crystal, space group, case, method, result, lab value
IrCu, P6̄m2, "biaxial ε∥ = +0.75%, (0001) plane", PET-OMat-S (machine-learned potential), lowest optical phonon at the zone centre (negative if imaginary) 91.90 cm⁻¹, -
MgGeNSb, P3m1, -, DFT (PBEsol), lowest optical phonon at the zone centre (negative if imaginary) 100.9 cm⁻¹, -
Mg₂Hg₄S₅Se, P3m1, -, PET-OMat-S (machine-learned potential), lowest optical phonon at the zone centre (negative if imaginary) 19.84 cm⁻¹, -
RuFe2Ni, P4/mmm, -, SevenNet-0 (machine-learned potential), lowest optical phonon at the zone centre (negative if imaginary) 155.9 cm⁻¹, -
Ag₅CdSn₂, Pmm2, -, PET-MAD-S 1.6 (machine-learned potential), lowest optical phonon at the zone centre (negative if imaginary) 47.95 cm⁻¹, -
Ga₂AsCl, Pmn2₁, "(001) biaxial strain, ε∥ = +2%, ε⊥ = 0", DFT (PBEsol), lowest optical phonon at the zone centre (negative if imaginary) 47.00 cm⁻¹, -
Cd4SeTe3, P3m1, -1% biaxial strain in the (0001) plane, MACE-MPA-0 (machine-learned potential), lowest optical phonon at the zone centre (negative if imaginary) 22.43 cm⁻¹, -
Si₃C, R3m, -1% strain applied along the [0001] axis, PET-OMAD-S (machine-learned potential), lowest optical phonon at the zone centre (negative if imaginary) 146.4 cm⁻¹, -
NiFe₂, Fm3̄m, -, r²SCAN+rVV10, lowest optical phonon at the zone centre (negative if imaginary) 201.4 cm⁻¹, -
ordered Sn₀.₅Si₀.₅C, P4̄m2, "biaxial ε∥ = -0.5%, (100) plane", DFT (PBEsol), lowest optical phonon at the zone centre (negative if imaginary) 230.7 cm⁻¹; mean electronic relative permittivity 8.466; long-wavelength refractive index (mean over directions) 2.910, -
boehmite (HAlO₂), Cmc2₁, -, PBE+D3(BJ), lowest optical phonon at the zone centre (negative if imaginary) 226.4 cm⁻¹; mean electronic relative permittivity 2.905; long-wavelength refractive index (mean over directions) 1.704, "refractive index 1.646 (at 589 nm, least principal value, optical mineralogy)"
ordered CdSe₀.₅Te₀.₅, P3m1, "(112̄0) biaxial strain, ε∥ = -1.5%, ε⊥ = 0", DFT-LDA, lowest optical phonon at the zone centre (negative if imaginary) 22.47 cm⁻¹, -
BAlAsBi, P3m1, -, DFT-LDA, lowest optical phonon at the zone centre (negative if imaginary) 51.58 cm⁻¹, -
Ni4Hg3Sn3, P2/m, -, PET-OMat-S (machine-learned potential), lowest optical phonon at the zone centre (negative if imaginary) 45.43 cm⁻¹, -
ordered SnS₀.₅Se₀.₅, R3̄m, -, DFT (PBE), lowest optical phonon at the zone centre (negative if imaginary) -47.85 cm⁻¹, -
GaBPAs, P3m1, -, DFT (PBEsol), lowest optical phonon at the zone centre (negative if imaginary) 96.22 cm⁻¹, -
ZrGeSi₄N₈, F4̄3m, -, DFT (PBEsol), lowest optical phonon at the zone centre (negative if imaginary) 216.7 cm⁻¹; mean electronic relative permittivity 6.647; long-wavelength refractive index (mean over directions) 2.578; birefringence (extraordinary less ordinary index) 0.000, -
GeSiO4, P21, -1.5% biaxial strain in the (001) plane, DFT (PBEsol), lowest optical phonon at the zone centre (negative if imaginary) 67.21 cm⁻¹, -
ordered Sc₀.₅In₀.₅N, R3̄m, "biaxial ε∥ = +2%, (0001) plane", MACE-MPA-0 (machine-learned potential), lowest optical phonon at the zone centre (negative if imaginary) 84.17 cm⁻¹, -
Li₃LaBi₂, P3̄m1, "biaxial ε∥ = -2%, (0001) plane", r²SCAN+D3(BJ)-ATM, lowest optical phonon at the zone centre (negative if imaginary) 66.56 cm⁻¹, -
ordered AlP₀.₆As₀.₄, I4̄m2, -, PET-OMAD-S+D3(BJ) (machine-learned potential), lowest optical phonon at the zone centre (negative if imaginary) 71.08 cm⁻¹, -
Ta₃Co₈Al, C2/m, -, PET-OMat-S (machine-learned potential), lowest optical phonon at the zone centre (negative if imaginary) 76.00 cm⁻¹, -
LaAgO2, R-3m, at 10 GPa, DFT (PBEsol), lowest optical phonon at the zone centre (negative if imaginary) 82.38 cm⁻¹; mean electronic relative permittivity 5.216; long-wavelength refractive index (mean over directions) 2.284; birefringence (extraordinary less ordinary index) -0.113, -
ZrS₃, P2₁/m, "biaxial ε∥ = +1%, (001) plane", r²SCAN+D3(BJ), lowest optical phonon at the zone centre (negative if imaginary) 82.65 cm⁻¹, -